{"compound": "kesterite Cu₂Se₄SnZn", "system": "(001) biaxial strain, ε_∥ = -2.25%, ε_⊥ = 0", "method": "r²SCAN", "calculated band gap [eV]": 0.2, "expt.": "unstrained Cu2Se4SnZn (kesterite, I-4): band gap = 0.96 eV (direct, at zone centre, optical absorption)"}
{"compound": "ordered Sn₀.₅Ge₀.₂₅Si₀.₂₅", "space_group": "R3m, no. 160", "method": "PBE0", "calculated smallest direct gap [eV]": 0.778}
{"compound": "Pb2CuO2Br", "space_group": "R-3m", "method": "revTPSS", "hole mass (harmonic mean over directions) [m_e]": 1.030}
{"compound": "CdGeP2", "space_group": "P-4m2", "system": "at 2 GPa", "method": "GGA-PBE", "lowest optical phonon at the zone centre (negative if imaginary) [cm⁻¹]": 62.92}
{"compound": "AlGa₂O₆Sc", "space_group": "R3, no. 146", "system": "+2.4% shear deformation between [112̄0] and [11̄00]", "method": "GGA-PBE", "mean distance to the nearest neighbour [Å]": 1.938, "shortest distance from Sc to its first shell of neighbours [Å]": 2.038, "longest distance from Sc to its first shell of neighbours [Å]": 2.214}
{"compound": "MoSSe₃Sn", "space_group": "P3m1, no. 156", "method": "rSCAN", "density of states within about 0.2 eV of the Fermi level [states/eV per atom]": 0.129}
{"compound": "MnCoAgGe", "space_group": "F-43m", "method": "AM05", "net moment [μB per atom]": 1.0}
{"compound": "La₂O₇Zr₂ pyrochlore", "system": "-0.8% [001] uniaxial strain", "method": "PET-OMAD-S (machine-learned potential)", "volume [Å³ per atom]": 14, "expt.": "unstrained La2O7Zr2 (Fd-3m): volume = 14.35 Å³/atom (diffraction)"}